Calculated properties

crystal  space group  system  functional  remark  result  observed
LiGaAs2O7  C2  -  GGA-PBE  -  calculated band gap E_g 2.53 eV  -
Ca1 Mn1 Se3  I4/m  -  GGA-PBE  not the ground state; doubtful: the cell's symmetry or starting geometry may have kept it from a lower structure  average nearest-neighbor distance 2.626 Å; shortest center-to-vertex distance in the Mn coordination polyhedron 2.405 Å; d_max from Mn to its first coordination shell 2.407 Å  -
ZnO  -  sheet  HSE06  -  calculated band gap E_g 2.53 eV  -
Hf6TaCr3B8  P6/mmm  -  GGA-PBE  -  atomic volume 12.1 Å³ per atom  -
Ge1 O6 Sn1 Zn2  R3  -  MACE-MPA-0+D3(BJ) (machine-learned potential)  -  atomic volume 10.9 Å³ per atom  -
Cd1 Mg1 Se4 Zn2  Amm2  -  GGA-PBE  -  hole eff. mass (directional harmonic avg.) 0.368 m_e  -
Ba2 Hf1 O6 Zr1  Fm-3m  -  GGA-PBE  -  formation energy per atom -3.34 eV/atom  -
Bi2PbTiO6  Pmm2  -  GGA-PBEsol  -  average electron effective mass 0.55 m_e  -
Al1 Ga1 Sb2  R3m  ε_biax = +2.4% in the (0001) plane  GGA-PBEsol  -  cell parameter a 4.448 Å; c-axis lattice parameter 21.00 Å; ρ 4.710 g cm⁻³; average nearest-neighbor distance 2.666 Å; shortest center-to-vertex distance in the Al coordination polyhedron 2.674 Å; d_max from Al to its first coordination shell 2.701 Å  -
Nd2 Ni1 O4  I4/mmm  under an applied pressure of 3 GPa  GGA-PBE  not the ground state  magnetic moment 0.98 Bohr magnetons per atom  -
Ta2 W1  P-3m1  -  GGA-PBEsol  -  ρ 17.34 g cm⁻³; average nearest-neighbor distance 2.763 Å; cell parameter a 3.047 Å; c-axis lattice parameter 13.00 Å; mean bond length between the Ta site and its 12 nearest neighbours 2.930 Å  -
cubic strontium stannate  -  -  GGA-PBE  -  atomic volume 13.8 Å³ per atom  SrSnO3 (Pnma): volume 13.13 Å³/atom (diffraction)
Cs2IBr  Fm-3m  +1.6% biaxial strain in the (001) plane, other dimensions held  SevenNet-0 (machine-learned potential)  without LO-TO splitting  top zone-centre optical mode 55 cm⁻¹  -
Al5 As6 Ga2 In1 N2  Pm  -  PET-MAD-S 1.6 (machine-learned potential)  without LO-TO splitting  top zone-centre optical mode 658 cm⁻¹  -
Cu2 Nb1 O6 Ta1  R3  under an applied pressure of 6 GPa  GGA-PBEsol  -  average electron effective mass 0.54 m_e  -
C1 Mn4 O13 Sr5  Pm  -  r²SCAN  -  magnetic moment 0.70 Bohr magnetons per atom  -
FeCoPtMn  Pmmm  -  SevenNet-0 (machine-learned potential)  not the ground state  bulk modulus K 204 GPa  -
NbPO5  P4/nmm  -1% biaxial strain in the (001) plane  GGA-PBE  -  strain perpendicular to the (001) plane 1.376 %  -
In7GaP4As4  Pmm2  +1.6% biaxial strain in the (001) plane  PET-MAD-S 1.6 (machine-learned potential)  -  E_strained − E_unstrained 3.284 meV per atom; direction-averaged in-plane stress σ_ip (positive for tension) 1.237 GPa  -
Ge3 Si1  R-3m  (0001) biaxial strain, ε_∥ = +3%, ε_⊥ = 0  GFN1-xTB (tight binding)  -  E_strained − E_unstrained 20.57 meV per atom; direction-averaged in-plane stress σ_ip (positive for tension) 4.219 GPa  -
As1 Ga1 In1 P1  P3m1  ε_biax = -1.2% in the (0001) plane  LDA  -  atomic volume 23.1 Å³ per atom  -
CCTO  Im-3  -  GGA-PBEsol  -  atomic volume 10.0 Å³ per atom  volume 10.09 Å³/atom (diffraction)
RuNiGe2  P4/mmm  +1.5% biaxial strain in the (001) plane  GGA-PBEsol  -  calculated band gap E_g 0.00 eV  -
iron  I4/mmm  -  r²SCAN  -  density of states within about 0.4 eV of the Fermi energy 1.062 states/eV per atom; maximum local spin moment 2.394 Bohr magnetons  Fe (γ, Fm-3m): ordered moment 0.7 μB (for Fe, neutron diffraction)